rev-vdW-DF2 predicts that tetragonal Ge1 S2 Zn1 (P4mm) (under 6 GPa pressure) has a lattice constant a of 4.592 Å, a cell length c of 3.395 Å, a density of 4.688 g/cm^3, an average nearest-neighbor distance of 2.401 Å and a mean bond length between the S site and its 4 nearest neighbours of 2.456 Å.

Measurements on unstrained LiZnSb (GaGeLi type, P63mc) find a density of 5.222 g/cm³. Measurements on unstrained LiZnSb (P63mc) find a = 4.42 Å. DFT (LDA) predicts that hexagonal lithium zinc antimonide (LiZnSb) (P6₃mc) ([010] axis strained uniaxially by -2.4%) has a lattice constant a of 4.263 Å, a cell length c of 7.022 Å, a density of 5.733 g/cm^3, an average nearest-neighbor distance of 2.645 Å, a minimum first-shell distance around Sb of 2.603 Å and a longest Sb–X distance (X = first-shell neighbor) of 3.211 Å.

DFT (LDA) gives tetragonal O6 Pb2 Sn1 Ti1 (P4mm) ([001] axis strained uniaxially by -3.6%) a lattice constant a of 5.628 Å, a cell length c of 3.963 Å, a density of 8.954 g/cm^3, an average nearest-neighbor distance of 2.036 Å, a minimum first-shell distance around Ti of 1.780 Å and a longest Ti–X distance (X = first-shell neighbor) of 1.954 Å.

As measured, Cd1 F6 Fe1 Li1 (P-31c) has a = 5.11, c = 9.534 Å (powder X-ray diffraction). PBE+U predicts that trigonal Cd1 F6 Fe1 Li1 (P-31c) has a lattice constant a of 5.204 Å and a cell length c of 9.731 Å.

DFT (PBEsol) gives orthorhombic Br1 Cd1 Hg1 P1 (Pmm2) a lattice constant a of 4.424 Å, a lattice constant b of 4.463 Å, a cell length c of 5.894 Å, a density of 6.049 g/cm^3, an average nearest-neighbor distance of 2.533 Å and a minimum first-shell distance around Cd of 2.498 Å.

PBE+U gives SmPb2VO6 (C2/c) a lattice constant a of 10.19 Å, a lattice constant b of 5.715 Å, a cell length c of 10.32 Å and a lattice parameter β (conventional cell) of 107.8 degrees.

PBE+U predicts that orthorhombic Cd3 Co2 Eu1 (Cmcm) has a lattice constant a of 10.26 Å, a lattice constant b of 9.188 Å and a cell length c of 5.365 Å.

rev-vdW-DF2 gives tetragonal ordered FeSe₀.₅Te₀.₅ (P4mm) (-1.2% equibiaxial strain in (001)) a lattice constant a of 3.521 Å, a cell length c of 6.166 Å, a density of 6.912 g/cm^3, an average nearest-neighbor distance of 2.429 Å, a minimum first-shell distance around Fe of 2.385 Å and a longest Fe–X distance (X = first-shell neighbor) of 2.562 Å.

DFT (PBE) predicts that ZnSnO2 (Pm) (-0.75% biaxial strain in the (001) plane) has a lattice constant a of 3.570 Å, a lattice constant b of 3.413 Å, a cell length c of 5.290 Å, a density of 5.749 g/cm^3, an average nearest-neighbor distance of 2.034 Å and a minimum first-shell distance around O of 1.982 Å.

DFT (r2SCAN) gives tetragonal Al7 Ni1 Pt2 Ru4 (P4mm) ([110] axis strained uniaxially by -2.4%) a lattice constant a of 2.991 Å, a cell length c of 20.62 Å, a density of 9.381 g/cm^3, an average nearest-neighbor distance of 2.517 Å, a minimum first-shell distance around Ru of 2.487 Å and a longest Ru–X distance (X = first-shell neighbor) of 3.003 Å.

DFT (PBEsol) predicts that Ta8Nb2C5 (C2/m) (+3% uniaxial strain along [100]) has a lattice constant a of 19.44 Å, a lattice constant b of 3.096 Å, a cell length c of 7.189 Å, a density of 13.52 g/cm^3, an average nearest-neighbor distance of 2.176 Å and a minimum first-shell distance around Ta of 2.172 Å.

DFT (PBE) predicts that orthorhombic Co3 Ir1 (Cmc2₁) (+1.6% equibiaxial strain in (001)) has a lattice constant a of 8.424 Å, a lattice constant b of 5.217 Å, a cell length c of 4.445 Å, a density of 12.55 g/cm^3, an average nearest-neighbor distance of 2.554 Å and a minimum first-shell distance around Co of 2.551 Å.

As measured, unstrained ZnSiO3 (ilmenite, R-3) has a density of 5.253 g/cm³ (X-ray density, powder X-ray diffraction). DFT (PBEsol) predicts that monoclinic zinc metasilicate (ZnSiO₃) (Cm) (+2% equibiaxial strain in (001)) has a lattice constant a of 12.18 Å, a lattice constant b of 2.868 Å, a cell length c of 6.119 Å, a density of 4.591 g/cm^3, an average nearest-neighbor distance of 1.752 Å and a minimum first-shell distance around Zn of 1.838 Å.

DFT (PBE) gives monoclinic ordered CdS₀.₂₅Se₀.₂₅Te₀.₅ (Pm) ([010] axis strained uniaxially by +0.5%) a lattice constant a of 7.311 Å, a lattice constant b of 4.492 Å, a cell length c of 7.724 Å, a density of 5.341 g/cm^3, an average nearest-neighbor distance of 2.669 Å and a minimum first-shell distance around Te of 2.799 Å.

PBE+D3(BJ) predicts that trigonal ordered Bi₂SbTe₂.₅Se₀.₅ (P3m1) has a lattice constant a of 4.347 Å, a cell length c of 23.49 Å, a density of 7.758 g/cm^3, an average nearest-neighbor distance of 3.053 Å, a minimum first-shell distance around Bi of 2.990 Å and a longest Bi–X distance (X = first-shell neighbor) of 3.250 Å.

Experimentally, Ba2GdSbO6 (Fm-3m) has a = 8.488 Å and a density of 7.054 g/cm³. DFT (PBE) predicts that Ba2GdSbO6 (Fm-3m) has a lattice constant a of 8.579 Å, a density of 6.835 g/cm^3 and an average nearest-neighbor distance of 2.247 Å.